Compound & Symmetry & System & Method & Result & lab value \\
\hline
LaNiSi & I4$_{1}$md & - & DFT-HSE06 & average volume per atom 20.3 A^3/atom & - \\
YCu$_{2}$GeSi & I4mm & - & DFT (LDA) & electronic density of states near the Fermi level (within about 0.2 eV) 0.233 states/eV per atom & - \\
As$_{2}$Se$_{3}$ (arsenic(III) selenide) & P$\bar{3}$m1 & (0001) in-plane biaxial strain of +1.6% & r2SCAN+D3(BJ) & average volume per atom 23.7 A^3/atom & unstrained As2Se3 (P21/c): volume = 25.62 Å³/atom (diffraction) \\
rhombohedral double perovskite Ba$_{2}$BiSbO$_{6}$ & - & at a pressure of 2 GPa & DFT-PBEsol & lowest Γ-point phonon frequency excluding acoustic modes (imaginary reported as negative) 21.89 cm^-1; average high-frequency dielectric constant 5.489; directionally averaged long-wavelength refractive index 2.343; linear birefringence (e-ray index minus o-ray index) -0.055 & - \\